Compound	Space group	Case	Theory	Remark	Result	experiment
Ta3VW2C3	P3m1	-	DFT-PBEsol	without LO-TO splitting	highest Γ-point phonon frequency 686 1/cm	-
Co₂Mo	Cmcm, #63	at 15 GPa	r2SCAN+rVV10+SOC	-	atomic volume 11.1 Å^3/atom	-
TiRu2AgAl2	Cmmm	on the lattice of TiRu2RhAl2	DFT-PBEsol	-	EPC constant λ 0.316; electronic mean free path ℓ at 300 K 7.203 nm	-
CuNiLaSi	P6̄m2, #187	on the lattice of SrNiCuSi	hybrid DFT (HSE06)	-	density of electronic states g(E) within roughly 0.2 eV on either side of the Fermi level 0.531 states/eV per atom	-
Cu3N	Pm-3m	+0.75% biaxial strain in the (001) plane	hybrid DFT (HSE06)	-	computed direct band gap 1.717 eV; E(ε) − E(0) 1.275 meV/atom; mean biaxial stress (tension positive) 1.933 GPa	Cu3N (Pm-3m): smallest direct gap 1.79 eV (direct Tauc gap, N-rich film sputtered in pure N2 at 3.5 Pa, surface oxidised, transmission)
Al₂In₄P₃Sb₃	P3m1, #156	+0.8% uniaxial strain along [11-20]	DFT (r2SCAN)	-	lattice parameter a 4.313 Å; c 21.14 Å; density ρ 4.710 g cm⁻³; mean nearest-neighbour (NN) spacing 2.574 Å; minimum first-shell distance around Al 2.364 Å; d_max from Al to its first coordination shell 2.670 Å	-
ScSrBa₂	P4mm, #99	-	DFT-PBEsol	-	lowest optical phonon frequency at Γ (imaginary shown as negative) 47.26 1/cm	-
chalcopyrite MgGeAs₂	-	-	hybrid DFT (HSE06)	-	computed VBM–CBM gap 1.52 eV	-
beta-As₂Te₃	-	+1.6% biaxial strain in the (0001) plane	DFT (LDA)	without LO-TO splitting	highest Γ-point phonon frequency 188 1/cm	unstrained As2Te3 (R-3m): highest zone-centre phonon 198.3 cm⁻¹ (powder, 295 K, Raman scattering)
ordered AlP₀.₂₅As₀.₅Sb₀.₂₅	P4̄m2, #115	-	HISS	-	atomic volume 23.5 Å^3/atom	-
Ir₂Zr₂La	I4/mmm, #139	-	hybrid DFT (HSE06)	-	atomic volume 22.7 Å^3/atom	-
GeHfO₄	Cmmm, #65	-	LDA+U	-	directionally averaged hole effective mass (harmonic mean) 1.647 m_0	-
InAg₂PdCo	P3m1, #156	+1.6% biaxial strain in the (0001) plane	DFT (r2SCAN)	-	atomic volume 18.5 Å^3/atom	-
Rb₂AsOF₅	I4mm, #107	-0.5% biaxial strain in the (110) plane	DFT (r2SCAN)	-	atomic volume 17.3 Å^3/atom	-
ε-InSe	-	+1.5% uniaxial strain along [11-20], other dimensions held	r2SCAN+rVV10	-	computed VBM–CBM gap 0.68 eV	unstrained InSe (P-6m2): band gap 1.31 eV (4 K, near-band-edge photoluminescence peak)
Bi₂SrS₆	P3̄1m, #162	+2% uniaxial strain along [1-100]	mBEEF	-	computed direct band gap 0.373 eV	-